DFT results

compound & space group & case & theory & remark & result & measured \\
\hline
ordered Sn$_{0.5}$Ge$_{0.5}$S$_{0.5}$Se$_{0.5}$ & - & ultrathin sheet, ε = +2% along the shortest lattice translation, zero transverse strain & GLLB-SC & - & hole mass (harmonic mean over directions) 0.224 m_e & - \\
rutile MgF2 & P42/mnm & +1.6% biaxial strain in the (001) plane & CHGNet 0.3.0 (machine-learned potential) & - & energy relative to the unstrained cell 2.517 meV/atom; mean in-plane stress, positive in tension 2.232 GPa & - \\
ordered W$_{0.5}$Mo$_{0.5}$Se$_{1.5}$Te$_{0.5}$ & P3m1, trigonal & -0.75% uniaxial strain parallel to [11-20] & PBE0 & - & calculated smallest direct gap 1.894 eV & - \\
Ge2BiSbTe5 & P1 & - & HSE06 & - & calculated band gap 0.3 eV & - \\
β-GaN & - & - & PBE+D3(BJ) & - & Poisson's ratio (Hill average) 0.256; Vickers hardness (empirical estimate) 15.70 GPa; longitudinal speed of sound in a polycrystal 7.255 km/s; transverse speed of sound in a polycrystal 4.152 km/s; elastic Debye temperature 608.0 K & Knoop hardness = 1830 kgf/mm², or 17.95 GPa (zincblende); GaN (P63mc): longitudinal speed of sound = 7.799 km/s (single crystal, average of measured single-crystal elastic constants), transverse speed of sound = 4.444 km/s (single crystal, average of measured single-crystal elastic constants); GaN (wurtzite, P63mc): Poisson's ratio = 0.23, Debye temperature = 636 K (0 K, from elastic constants, derived from measured elastic constants) \\
hafnium tungsten aluminum carbide (HfWAlC) & P-6m2, hexagonal & 8 GPa & PBEsol & - & volume 14 Å³ per atom & - \\
intermetallic YNi$_{4}$Al$_{8}$ & I4/mmm, tetragonal & - & PBEsol & - & density of states within about 0.4 eV of the Fermi level 0.365 states/eV per atom & - \\
lanthanum copper sulfide (LaCuS$_{2}$) & P2$_{1}$/c, monoclinic & +2% uniaxial strain parallel to [010] & HSE06 & - & calculated smallest direct gap 2.123 eV & - \\
AgCuTa2O6 & R32 & - & HSE06 & - & calculated smallest direct gap 2.103 eV & - \\
monoclinic GaInO$_{3}$ & C2/m, monoclinic & - & PBEsol & - & shortest distance from In to its first shell of neighbours 2.109 Å; longest distance from In to its first shell of neighbours 2.245 Å & - \\
Ge$_{2}$As$_{2}$Te$_{5}$ & P-3m1, trigonal & 0.5 GPa & rev-vdW-DF2 & - & volume 27 Å³ per atom & - \\
ordered Sn$_{0.5}$Ge$_{0.5}$Te & Pm, monoclinic & - & LDA & without LO-TO splitting & top optical phonon 134 cm⁻¹ & - \\